DFT results

| Formula | Symmetry | Case | Theory | Calculated VBM–CBM gap [eV] | lab value |
|---|---|---|---|---|---|
| HfSe2 | P42/nmc | at 1.5 GPa | r²SCAN | 0.48 | HfSe2 (P-3m1) at ambient pressure: band gap = 1.1 eV |
| nickeline (NiAs) | - | at 7.5 GPa | GGA-PBEsol | 0.00 | NiAs (niccolite, P63/mmc) at ambient pressure: band gap = 0 eV (metallic, no gap) |
| TaNbN2 | Pmma | -0.5% uniaxial strain along [010] | LAK | 0.00 | - |
| SnGeSeTe | Pmn21 | +0.75% uniaxial strain along [100] | GW (G₀W₀@PBE) | 0.53 | - |
| VScPb2O6 | Amm2, No. 38 | - | HSEsol | 2.99 | - |
| GeSi3O8 | P312, No. 149 | - | GGA-PBEsol | 4.40 | - |
| AgFeO2 | Cmcm | - | r2SCAN+rVV10 | 0.87 | AgFeO2 (3-layer polytype, R-3m): optical gap = 1.82 eV (powder, diffuse reflectance) |
| Nb3N2 | R-3m, No. 166 | - | GGA-PBEsol | 0.00 | - |
| YbAu2In | Fm-3m | +1.5% biaxial strain in the (111) plane, other dimensions held | LDA (VWN) | 0.00 | - |
| K3Ta2NbO9 | P4/mmm | +2% biaxial strain in the (110) plane | SCAN | 1.91 | - |
| MoWTiTa | Pmmn, No. 59 | +3% uniaxial strain along [100] | GGA-PBE | 0.00 | - |
| Sc2GaN3 | P-3m1, No. 164 | - | GGA-PBE | 0.83 | - |